tetragonal GeLaNi2Si (1 1 0) surface (space group I4mm, no. 107), d_slab = 8.2 Å by PBEsol -> γ_surf 1.50 J/m2
hexagonal B2LuOs3 (space group P6/mmm, no. 191) by r2SCAN -> unit-cell parameter a 5.499 Å, unit-cell edge length c 3.017 Å [observed: a = 5.455, c = 3.064 Å (diffraction)]
orthorhombic AuCuSn8 (space group C222, no. 21) by PBE+rVV10L -> calculated energy gap 0.00 eV
CaSO4 (space group F-43m), (110) surface, 6.0 Å film by HSE06@PBE -> calculated direct gap Eg,dir 6.826 eV
demicheleite-(I) (BiIS), (0 1 0) surface plane, d_slab = 6.2 Å by HSE06@PBE -> E_vac − E_CBM 3.86 eV [observed: BiIS (Pnma): electron affinity = 4.3 eV (film, nanostructure, UPS ionisation energy minus optical gap)]
cubic Hg3IS (space group Pm-3m, no. 221) by WC (remark: doubtful) -> average DOS within approximately ±0.4 eV of the Fermi level 0.305 states/eV per atom
rhombohedral Cd4HgS5 (space group R3m, no. 160) by PBE -> average volume per atom 26.3 Å³/atom
pyrochlore La2O7Ti2, Sr substitutional on La, 1 in every 8 substituted by PBE -> substitution energy E_sub 3.37 eV
NbMoS2Se2 (space group P3m1), neutral Se vacancy (site 2 of 4), 36-atom cell by rev-vdW-DF2 -> average DOS within approximately ±0.4 eV of the Fermi level 0.475 states/eV per atom
orthorhombic Pd3Ti2 (0 0 1) surface (space group Cmcm, no. 63), d_slab = 4.6 Å by r2SCAN -> average DOS within approximately ±0.2 eV of the Fermi level 0.831 states/eV per atom
hexagonal Li2Pt (11-20) surface (space group P6/mmm, no. 191), d_slab = 6.3 Å by PET-MAD-S 1.6 (machine-learned potential) -> γ_surf 1.01 J/m2
monoclinic Pb6S5Se (1 1 0) surface (space group P2/m, no. 10), d_slab = 11.1 Å by PBEsol (remark: doubtful: it includes the strain energy of another functional's geometry) -> γ_surf 0.47 J/m2